Calculated properties

formula  symmetry  case  expt.  method  result
Pm₃Zn₂  P4/mmm  -  -  Meep, on r²SCAN  wire-grid extinction ratio at 248 nm 18.1 dB; wire-grid transmittance at 248 nm 44 %
WO₂  P2₁/c  -  -  r²SCAN+U with the gap of HSE06, with independent particles  film's extinction coefficient k at 365 nm 0.69; film's refractive index n at 365 nm 2.80
Ca₄Sc₂O₅  P-3m1  -  -  r²SCAN  largest atomic moment 0.08 μB; magnetisation 0.06 T; size of the spin polarisation at Fermi level 0.00 %
BaZrTe3  P63/mmc  -  -  r²SCAN+rVV10  net moment 0.00 μB per atom
NaInSb₄  C2  -  -  r²SCAN+rVV10  net moment 0.00 μB per atom
Te₂S  C2  temperature: 600, bands: hse06, carriers: holes, doping: 19  -  strained cells' levels (r²SCAN, without spin-orbit coupling)  holes' deformation potential 1.9 eV
MnTiSiO₅(210) surface  P-1  -  -  r²SCAN+U  surface energy 0.95 J/m²
Ba3Zn2Ga4  P-62m  -  -  r²SCAN  bulk modulus 39 GPa
TlBiS₄  P4/nbm  -  -  vdW-DF3-opt2  theoretical least direct gap 0.75 eV
ordered ZnGa₀.₅Al₀.₅  R-3m  -  -  r²SCAN+rVV10  energy of formation 0.06 eV per atom
tetragonal GeP  I4mm  -  -  r²SCAN  spin polarisation of the current, negative for the minority spin 0.00 %; lowest plasma frequency of any direction 3.09 eV; highest plasma frequency of any direction 9.78 eV; resistivity times mean free path 11.3 10⁻¹⁶ Ω m²; resistivity times mean free path, along the best axis 8.0 10⁻¹⁶ Ω m²; resistivity times mean free path, along the worst axis 65.9 10⁻¹⁶ Ω m²
Na6CaLaTe2  P4/nmm  -  -  r²SCAN  volume 37.2 Å³ per atom
PbCu₂WO₆  Cmcm  -  -  Boltzmann equation in r²SCAN+U  share of the lattice thermal conductivity that is tunnelling between modes in r2SCAN+U at 300 K 10 %; mean width of the phonons, as a share of their frequency, in r2SCAN+U at 300 K 3.1 %
Sc2Nb2SnC3  P63/mmc  -  -  r²SCAN  resistivity at 300 K of a square wire 8 nm wide in r2SCAN 33.9 μΩ cm
Zr₃SnO₈  I-42m  -  -  HSE  theoretical band gap 5.50 eV
HoSc₂Mn₉  R-3m  double counting: fixed, bands: r2scan, kelvin: 600  -  r²SCAN+DMFT at 600 K with a fixed double counting  resistivity's change with a tenth of the assumed scattering rate 3 %; paramagnet's power factor at 600 K by DMFT 0.0 μW/(cm K²); paramagnet's electronic thermal conductivity at 600 K by DMFT 10.1 W/(m K)
BaTiTeO₆(111) surface  Pmc2₁  -  -  r²SCAN+rVV10  surface energy 1.26 J/m²
Li2Ca6Sc4O11  R-3m  wavelength: 555, thickness: 200  -  PBEsol, for the best-conducting or the mean polarisation  energy of the lowest plasmon for the best-conducting or the mean polarisation 1.90 eV
Ruddlesden-Popper Ba₂RuO₄  -  -  -  r²SCAN  contrast of the reflectance between polarisations at 555 nm 6 points
CaPtGe  P213  -  CaPtGe (Pnma): volume 19.59 Å³/atom (diffraction)  r²SCAN  volume 22.4 Å³ per atom
ordered ZnGa₁.₂₅Al₀.₇₅O₄  R-3m  wavelength: 213, thickness: 1000, diameter: 30, bias: 2, gap: HSE06, bands: semilocal  -  a photodiode's simulation (drift-diffusion, with HSE06's gap and AMSET on r²SCAN's bands)  photodiode bandwidth 30.56 GHz; quantum efficiency at 213 nm 100 %; bandwidth-efficiency product 30.56 GHz; saturation current density 4452.5 A/cm²
InSbSe  Pnma  -  -  rev-vdW-DF2  density 5.76 g/cm³; energy above competing phases 26 meV/atom
PdIBr  P4₁2₁2  -  -  r²SCAN  energy of formation -0.36 eV per atom
Cu₅Be₇  R-3m  -  -  r²SCAN  net moment 0.00 μB per atom
marcasite-type RuP₂  -  -  volume 14.42 Å³/atom (diffraction)  r²SCAN  volume 14.6 Å³ per atom
ScAl₅N₅  P3m1  -  -  r²SCAN  volume 11.3 Å³ per atom
BaNi7Al4Ti2O18  P-1  -  -  r²SCAN+U  largest atomic moment 1.68 μB; magnetisation 0.00 T; lead of parallel spins over the best other order -31 meV per magnetic atom
Sr₂AgCuO₄  C2/m  -  -  r²SCAN+U  shear modulus 39 GPa; Young's modulus 103 GPa
Ba₃Te₂O₉  P6₃/mmc  -  -  r²SCAN  energy of formation -2.16 eV per atom
NiRuAl2  Fm-3m  -  -  r²SCAN  volume 12.5 Å³ per atom
Hf₃Ti₂NbN₆  C2/m  -  -  r²SCAN  energy of formation -1.77 eV per atom
ZnGa₄Se₅  P-3m1  -  -  HSE06+D3  theoretical least direct gap 1.57 eV; theoretical band gap with spin-orbit coupling 1.55 eV; density 5.22 g/cm³; energy above competing phases 45 meV/atom